How well do first-principles methods describe BaSiN2 (Cmce)?

Volume
- calculated, LDA: 14.54 Å³/atom
- calculated, MS-PBEl: 15.46 Å³/atom
- calculated, AFQMC on the volume (with the RPA's size correction): 15.1 Å³/atom
- calculated, MACE-MPA-0 (machine-learned potential): 15.68 Å³/atom
- calculated, HSE06: 15.15 Å³/atom
- calculated, SevenNet-0 (machine-learned potential): 15.85 Å³/atom
- calculated, PBE: 15.68 Å³/atom
- calculated, r²SCAN+rVV10: 15.06 Å³/atom
- calculated, PBEsol: 15.04 Å³/atom
- calculated, r²SCAN: 15.24 Å³/atom
- calculated, PET-MAD-S 1.6 (machine-learned potential): 15.23 Å³/atom
- calculated, PET-OMAD-S (machine-learned potential): 15.02 Å³/atom
- experiment: 15.09 Å³/atom (150 K, diffraction)

Band gap
- calculated, MS-PBEl: 3.32 eV
- calculated, evGW0: 4.78 eV
- calculated, r²SCAN+rVV10: 3.40 eV
- calculated, GLLB-SC: 5.50 eV
- calculated, AM05: 2.98 eV
- calculated, LDA: 2.76 eV
- calculated, PBE: 2.87 eV
- calculated, HSE06: 4.14 eV
- calculated, GW (G₀W₀@r²SCAN): 4.61 eV
- calculated, G0W0 with spin-orbit coupling: 4.61 eV
- calculated, r²SCAN: 3.42 eV
- calculated, PBEsol: 2.92 eV
- calculated, PBE0: 4.84 eV
- calculated, RPBE: 3.00 eV
- experiment: 4.1 eV (powder, diffuse reflectance)